Simulation summary

1. MnAu2Zn, (110)-oriented slab, thickness ≈ 9 Å, Pt substituted for the outermost Au: GGA-PBEsol net magnetic moment 1.1 μB per atom
2. Mg3La2Co2 [C2/m], (100) facet, 5.0 Å thick: GGA-PBEsol density of states within about 0.2 eV of the Fermi level 0.838 states/eV per atom, largest spin moment on one atom 0.001 μB, spin polarisation near the Fermi level 8.37 %
3. La4SnSe3 [I4/mmm]: r²SCAN+SOC density of states within about 0.2 eV of the Fermi level 0.438 states/eV per atom
4. Mn5FeGe3 [P6_3/mcm], molybdenum replacing manganese (11-fold site), site fraction 1/20: GGA-PBEsol density of states within about 0.4 eV of the Fermi level 0.819 states/eV per atom, spin polarisation near the Fermi level 3.95 %, net spin moment of the cell 48.83 μB, largest spin moment on one atom 2.312 μB
5. monoclinic Cu2SiS3, gallium replacing silicon, site fraction 1/6: GGA-PBEsol calculated widest gap near the Fermi level 1.165 eV, calculated gap between filled and empty levels 0.000 eV [experiment: undoped Cu2SiS3 (Cc): band gap = 2.56 eV (powder)]
6. ordered In1.5Al0.5O3 [P-6m2]: SevenNet-0 (machine-learned potential) volume 13 Å³ per atom
7. BeZn2SSe2 [Imm2], (100) facet, 3.8 Å thick: sX-LDA calculated smallest direct gap 3.532 eV
8. Pb2AuI7 [P-1], (100) facet, 8.6 Å thick: r²SCAN electron affinity 5.0 eV